Simulation summary

Formula  Symmetry  System  expt.  Functional  Computed band gap [eV]
orthorhombic Al₃P₂As  Imm2, no. 44  -1.5% strain applied along the [001] axis  -  HSE06@PBE  2.08
fcc silver  -  P = 6 GPa  Ag (Fm-3m) at ambient pressure: band gap 0 eV (a metal, no gap)  PBE  0.00
trigonal InAu₂Sb₃  P3m1, no. 156  P = 1.5 GPa  -  rSCAN  0.00
trigonal In₃As₂Sb  P3m1, no. 156  -  -  PBE+D3(BJ)  0.00